Simulation summary

chalcopyrite BeN2Si in I-42d, #122 by r2SCAN => volume 8 Å³ per atom [experiment: BeN2Si (Pna21): volume = 8.36 Å³/atom (diffraction)]
CdCuO6Ti2 in I-4m2, #119 by the learned potential PET-MAD, at its own relaxed structure and not DFT's => volume in a learned potential, at its own relaxed structure 12.06 Å³ per atom, formation energy in a learned potential, at its own relaxed structures -2.291 eV per atom, energy above rivals in a learned potential, at its own relaxed structures 138 meV per atom
F6KSb in R-3, #148 by PBE0 => calculated band gap 8.4 eV
ullmannite-type IrSbSe by HSE06 => calculated least direct gap 2.07 eV